First-principles data

Formula & Symmetry & System & lab value & Functional & Remark & Result \\
\hline
CuRhCa3 & P21/m & - & - & GGA-PBEsol & - & volume 23.7 Å^3/atom \\
TiCoSi & Pnma & - & - & PET-MAD-S 1.6 (machine-learned potential) & - & volume 12.8 Å^3/atom \\
AlB2-type USi2 & - & under biaxial strain of +3% in the (10-10) plane & unstrained USi2 (P6/mmm): volume 20.08 Å³/atom (diffraction) & DFT-LDA & - & volume 17.5 Å^3/atom \\
RhW & Pmma & - & - & HSEsol & - & volume 14.2 Å^3/atom \\
AlRh4Ti5 & P4/mmm & - & - & HSE06 hybrid DFT & - & formation energy -0.76 eV/atom \\
Sn3ZrLu4O14 & R-3m & - & - & MACE-MPA-0 (machine-learned potential) & - & elastic stiffness constant C44 112.1 GPa; Poisson's ratio (Hill) 0.277; longitudinal acoustic velocity (polycrystalline average) 6.349 km s⁻¹; speed of sound (shear waves, polycrystal) 3.526 km s⁻¹; θ_D from the mean sound velocity 501.6 K \\
AlRuNbMg & F-43m & - & - & r2SCAN meta-GGA & - & modulus of rigidity (Hill average) 75.36 GPa; VRH-averaged elastic modulus E 196.3 GPa; elastic stiffness constant C11 223.0 GPa; elastic stiffness constant C12 137.3 GPa; elastic stiffness constant C44 110.0 GPa \\
2H-NbS2 & - & +1.5% uniaxial strain parallel to [1-100] & - & rev-vdW-DF2 & - & density of electronic states g(E) within roughly 0.2 eV on either side of the Fermi level 0.918 states/eV per atom; strain-induced change in total energy 1.982 meV atom⁻¹; uniaxial stress σ (positive in tension) 2.359 GPa \\
HfSnS2Se2 & P2/m & - & - & r2SCAN+D3(BJ) & - & density of electronic states g(E) within roughly 0.2 eV on either side of the Fermi level 0.088 states/eV per atom; modulus of rigidity (Hill average) 20.20 GPa; VRH-averaged elastic modulus E 50.55 GPa; Poisson's ratio (Hill) 0.252 \\
Sn4Cu4La3 & I-43m & - & - & r2SCAN meta-GGA & - & volume 23.4 Å^3/atom \\
Al2Ga2BP5 & R3m & - & - & GFN1-xTB (tight binding) & - & bulk modulus B 81 GPa \\
IrPbF6 & R-3 & - & - & SevenNet-l3i5 (machine-learned potential) & doubtful: it relaxed to a cell whose proportions differ from the given one's by over 8% & elastic stiffness constant C44 13.55 GPa; Poisson's ratio (Hill) 0.221; longitudinal acoustic velocity (polycrystalline average) 2.056 km s⁻¹; speed of sound (shear waves, polycrystal) 1.230 km s⁻¹; θ_D from the mean sound velocity 153.6 K \\